{"compound": "SnGeHf₂O₆", "system": "2D slab", "method": "DFT (PBEsol)", "remark": "doubtful", "ionization energy [eV]": 5.90}
{"compound": "trigonal Mg₃Hg₂ZnTe₆", "space_group": "P3m1", "method": "rVV10+SOC", "formation energy [eV per atom]": -0.51}
{"compound": "tetragonal ZrGeO₄ (zirconium germanate)", "space_group": "I4̄m2", "system": "at p = 2 GPa", "method": "DFT (PBE)", "volume [Å³ per atom]": 12.7, "measured": "ZrGeO4 (I41/a) at ambient pressure: volume 10.41 Å³/atom (diffraction)"}
{"compound": "orthorhombic Mo₇CrN₈", "space_group": "Pmm2", "system": "under biaxial strain of +2.4% in the (001) plane, other dimensions fixed", "method": "DFT (PBEsol)", "density of states within about 0.4 eV of the Fermi level [states/eV per atom]": 0.510, "mean in-plane stress, positive in tension [GPa]": 20.15}
{"compound": "rhombohedral Fe₂PBr", "space_group": "R3̄m", "system": "at p = 3 GPa", "method": "revTPSS", "mean Fermi velocity [10⁵ m/s]": 1.822, "largest spin moment on one atom [μB]": 0.998}
{"compound": "orthorhombic PdAg₂ZnAl₄", "space_group": "Amm2", "system": "(010) in-plane biaxial strain of -0.8%", "method": "DFT (PBEsol)", "remark": "doubtful", "density of states within about 0.2 eV of the Fermi level [states/eV per atom]": 0.227, "energy relative to the unstrained cell [meV/atom]": 0.404}
{"compound": "Si5Ge3", "space_group": "P-43m", "system": "-1.5% uniaxial strain along [110]", "method": "Tersoff (force field)", "lowest optical phonon at the zone centre (negative if imaginary) [cm⁻¹]": 176.1}
{"compound": "orthorhombic TaNb₂C₃", "space_group": "Immm", "system": "under biaxial strain of +2% in the (001) plane, other dimensions fixed", "method": "DFT-LDA", "theoretical band gap [eV]": 0.00}
{"compound": "Hg2Zn2S3Se", "space_group": "P3m1", "method": "PBE+D3", "formation energy [eV per atom]": -0.50}
{"compound": "orthorhombic CaMg₃H₈", "space_group": "Immm", "system": "at p = 1.5 GPa", "method": "r2SCAN0", "theoretical smallest direct gap [eV]": 5.623}
{"compound": "wurtzite indium nitride", "method": "AM05", "volume [Å³ per atom]": 15.8, "measured": "volume 15.39 Å³/atom (diffraction)"}
{"compound": "AlGaP2", "space_group": "R3m", "method": "PET-OMat-S (machine-learned potential)", "lowest optical phonon at the zone centre (negative if imaginary) [cm⁻¹]": 92.42}
{"compound": "rhombohedral ordered AlAs₀.₅Sb₀.₅", "space_group": "R3m", "system": "(0001) in-plane biaxial strain of -0.75%", "method": "MACE-MPA-0 (machine-learned potential)", "remark": "without LO-TO splitting", "highest zone-center phonon [cm⁻¹]": 336}
{"compound": "rhombohedral ScInB₂O₆", "space_group": "R3̄", "system": "-2.4% [11̄00] uniaxial strain", "method": "PET-MAD-S 1.6 (machine-learned potential)", "volume [Å³ per atom]": 10.2}
{"compound": "trigonal SiC (silicon carbide)", "space_group": "P3m1", "method": "PET-OMat-S (machine-learned potential)", "lowest optical phonon at the zone centre (negative if imaginary) [cm⁻¹]": 165.7}
{"compound": "trigonal ordered AlSe₀.₅S₀.₅", "space_group": "P3m1", "system": "(0001) in-plane biaxial strain of +1.5%", "method": "PET-OMAD-S+D3(BJ) (machine-learned potential)", "volume [Å³ per atom]": 22.3}